DFT results

We ran HSE06 hybrid DFT on orthorhombic AgSn (No. 51) (in the AgAl lattice) and found that its density of states within about 0.2 eV of the Fermi level is 0.318 states/eV per atom and its mean Fermi velocity is 10.49 10⁵ m/s.

We ran vdW-DF-cx on Mg2SeTe (R3m) (-2.4% biaxial strain in the (0001) plane) and found that its volume is 29.7 Å³/atom.

When rhombohedral ordered Ga<sub>0.5</sub>Al<sub>0.5</sub>P (No. 166) is calculated with r2SCAN meta-GGA, the volume is 20.7 Å³/atom.

We ran HSE06 hybrid DFT on HgMg3S2Te2 (R3m) and found that its electron effective mass is 0.16 m_e.

When trigonal MgZn<sub>5</sub>Te<sub>6</sub> (No. 156) is calculated with r2SCAN meta-GGA, the density is 5.252 g/cm³, the mean distance to the nearest neighbour is 2.661 Å, the lattice constant a is 4.348 Å, the lattice constant c is 21.57 Å and the mean distance from the Te site to its 4 nearest neighbours is 2.674 Å.

We ran PBEsol on HSE06 bands with spin–orbit coupling on orthorhombic ScIn<sub>2</sub>AlN<sub>4</sub> (No. 65) and found that its electron mobility at 300 K (mean over directions) is 638.6 cm²/(V s).

We ran r²SCAN+SOC on Ba₂ScRuO₆ (No. 225) (remark: not the ground state) and found that its largest spin moment on one atom is 1.983 μB and its largest orbital moment on one atom, in size is 0.019 μB. Experimentally, it has an ordered moment of 2.04 μB (for Ru, 3 K, neutron powder diffraction).

When orthorhombic Ca<sub>2</sub>Pd<sub>2</sub>In (No. 71) is calculated with r2SCAN meta-GGA, the volume is 23.0 Å³/atom.

When orthorhombic Ni<sub>2</sub>Al (No. 36) is calculated with MACE-MPA-0 (machine-learned potential) (remark: without LO-TO splitting), the highest zone-center phonon is 344 cm-1.

We ran TM on rhombohedral Zr<sub>6</sub>CSb (No. 148) and found that its density of states within about 0.2 eV of the Fermi level is 0.735 states/eV per atom.

When trigonal NaAgPtCl<sub>6</sub> (No. 149) is calculated with r2SCAN meta-GGA (remark: doubtful), the hole mass (harmonic mean over directions) is 2.279 m_e.

We ran r2SCAN meta-GGA on trigonal La<sub>2</sub>Ag<sub>3</sub>NiAl<sub>2</sub> (No. 156) (in the La<sub>2</sub>Pd<sub>3</sub>NiAl<sub>2</sub> lattice) and found that its mean distance to the nearest neighbour is 2.671 Å and its mean distance from the Ag site to its 10 nearest neighbours is 2.889 Å.

When rhombohedral BaSrPCl (No. 160) is calculated with DFT-LDA, the volume is 30.0 Å³/atom.

We ran N12 on InNbF6 (Fm-3m) and found that its hole mass (harmonic mean over directions) is 1.256 m_e.

We ran HSE06 hybrid DFT on TaTiSi2C4 (P3m1) and found that its lowest optical phonon at the zone centre (negative if imaginary) is 80.53 cm⁻¹.

We ran r2SCAN meta-GGA on Mg4Hg2Te3S3 (P1) and found that its electron effective mass is 0.21 m_e.

We ran PET-MAD-S 1.6 (machine-learned potential) on rhombohedral PdSnF<sub>6</sub> (No. 148) (+1.5% biaxial strain in (0001), no Poisson relaxation) (remark: without LO-TO splitting) and found that its highest zone-center phonon is 524 cm-1.

We ran DFT (PBEsol) on monoclinic Cd<sub>4</sub>SeO<sub>3</sub> (No. 8) and found that its computed band gap is 0.00 eV.

When rhombohedral KHCl<sub>2</sub> (No. 166) is calculated with SevenNet-0 (machine-learned potential), the lowest optical phonon at the zone centre (negative if imaginary) is -1134 cm⁻¹.

We ran rigid-ion Morse (force field) on Zn2SiO4-III (Pnma) (+3% shear strain between [001] and [010]) and found that its energy relative to the unstrained cell is 1.287 meV/atom and its shear stress is 1.133 GPa.

We ran r²SCAN+D3(BJ) on trigonal InB<sub>2</sub>P<sub>3</sub> (No. 156) (remark: doubtful: it includes the strain energy of another functional's geometry) and found that its formation energy is -0.10 eV/atom.

When rhombohedral Mg<sub>3</sub>Cd<sub>4</sub>S<sub>5</sub>Se<sub>2</sub> (No. 160) (in the Mg<sub>3</sub>Zn<sub>4</sub>S<sub>5</sub>Se<sub>2</sub> lattice) is calculated with r²SCAN0+SOC, the computed smallest direct gap is 3.867 eV.

We ran r²SCAN+D3(BJ) on Ge3Ga3Sb3SeS2 (P31m) (+1% uniaxial strain along [11-20]) and found that its lattice constant c is 7.929 Å, its density is 4.907 g/cm³, its mean distance to the nearest neighbour is 2.467 Å, its shortest distance from Sb to its first shell of neighbours is 2.596 Å, its longest distance from Sb to its first shell of neighbours is 2.605 Å and its mean transverse strain is -0.349 %.

When wurtzite gallium phosphide (+0.5% isotropic strain within the (11-20) plane) is calculated with HSE06 hybrid DFT, the computed band gap is 2.17 eV. Experiment gives GaP (P63mc) a band gap of 2.19 eV (nanostructure, film, 10 K, photoluminescence excitation).

When tetragonal mercury sulfide (HgS) (No. 136) is calculated with Stillinger-Weber (force field), the volume is 27.1 Å³/atom. In the lab, HgS (F-43m) shows a volume of 25.05 Å³/atom (diffraction).

We ran WC on tetragonal Pd<sub>2</sub>InSn (No. 123) and found that its formation energy is -0.47 eV/atom.

When tetragonal ScTiRh (No. 129) (in the ScTiCu lattice) is calculated with PBEsol+SOC, the density of states within about 0.2 eV of the Fermi level is 1.111 states/eV per atom.

We ran DFT (PBEsol) on Be2CdZnSe4 (P3m1) and found that its electron effective mass is 0.15 m_e.

We ran DFT (PBEsol) on cubic AgCuSi (No. 216) and found that its elastic Debye temperature is 278.3 K.

We ran HSEsol on orthorhombic Zr<sub>2</sub>TiNb<sub>6</sub> (No. 69) (under an applied pressure of 3 GPa) and found that its computed band gap is 0.00 eV.

When Hf2TaVC4 (Cmmm) (on the lattice of Hf2TaNbC4) is calculated with v2-sregTM, the density of states within about 0.2 eV of the Fermi level is 0.437 states/eV per atom.

When CaYIr2Ga (Imm2) (+4.5% shear strain between [001] and [100]) is calculated with r2SCAN meta-GGA, the density of states within about 0.2 eV of the Fermi level is 0.524 states/eV per atom, the energy relative to the unstrained cell is 5.961 meV/atom and the shear stress is 2.086 GPa.